Crystal  Symmetry  Case  Theory  Remark  Result  lab value
HfZr2S6  -  2D form  HSE06  -  electron affinity (EA) 4.97 eV  -
Sn2Sb2Se5  Cm  (010) surface, 11.8-Å-thick slab  WC  -  theoretical bandgap 0.67 eV  -
tetragonal perovskite BaTiO3  -  -  GGA-PBE  -  volume per atom 13.3 A^3/atom  volume = 12.85 Å³/atom (diffraction)
Cd2Zn3S4Se  R3m  Se(i)^× center, 40-atom cell, chemical potentials of the pure elements  PBE+D3  doubtful: it includes the strain energy of another functional's geometry  ΔE_f 1.57 eV  -